Simulation summary

formula  symmetry  system  theory  remark  result  expt.
Ag2ZnSnS3Te  Cm  shear strain of +3% between the [100] and [010] directions  MN15  -  calculated band gap 2.31 eV  -
In3AsSb2  Cm  -  DFT (PBEsol)  -  volume 25.2 A^3/atom  -
Fe2PtNi4  Imm2  -  DFT (PBEsol)  -  cell length a 2.558 angstrom; b-axis lattice constant 3.531 angstrom; lattice constant c 17.70 angstrom; D_calc 11.25 g/cm³; mean nearest-neighbour distance 2.443 angstrom  -
infinite-layer LaNiO2  -  -  r2SCAN meta-GGA  -  cell length a 3.947 angstrom; lattice constant c 3.375 angstrom; D_calc 7.253 g/cm³; mean nearest-neighbour distance 2.129 angstrom; shortest bond length from La to its first coordination sphere 2.596 angstrom; maximum first-shell bond length around lanthanum 2.596 angstrom  a = 3.958, c = 3.363 Å (infinite-layer tetragonal, 300 K, powder XRD)
Ta2Ni2AlIn  P-4m2  lattice parameters set to Ta2Pt2AlIn values  HSE06 hybrid DFT  -  calculated minimum direct band gap 0.292 eV; modulus of rigidity (Hill average) 64.33 GPa; polycrystalline Young's modulus (Hill) 153.6 GPa; second-order elastic constant C11 171.2 GPa; second-order elastic constant C12 41.46 GPa; second-order elastic constant C13 39.46 GPa  -
In2NbSbO8  P2  -  LAK  -  volume 12.4 A^3/atom  -
Cu2C3S3  P-1  -  PET-MAD-S 1.6 (machine-learned potential)  -  min. optical phonon freq. at Γ (imag. as negative) 44.76 cm⁻¹  -
Mg3BN3  P4/mmm  +1% uniaxial strain along [001]  r2SCAN meta-GGA  -  volume 10.7 A^3/atom  unstrained Mg3BN3 (P63/mmc): volume = 12.46 Å³/atom (diffraction)
AgBC4PN3  R3m  under uniaxial strain of +2.4% in the [11-20] direction  PBE0-1/3  -  calculated minimum direct band gap 6.585 eV  -
Al2Ga2SSe5  Cm  -  rev-vdW-DF2  doubtful  CBM effective mass 0.32 m_e  -
AgYF4  P4/mmm  lattice parameters set to AgSbF4 values  r2SCAN meta-GGA  -  median ħω of optical transitions 11.98 eV  -
MnIr2Sn  Fm-3m  -  PBEsol+DMFT  -  long-time d-shell moment in the paramagnet (maximum over sites) 3.896 μB; largest instantaneous d-shell magnetic moment 4.000 μB  -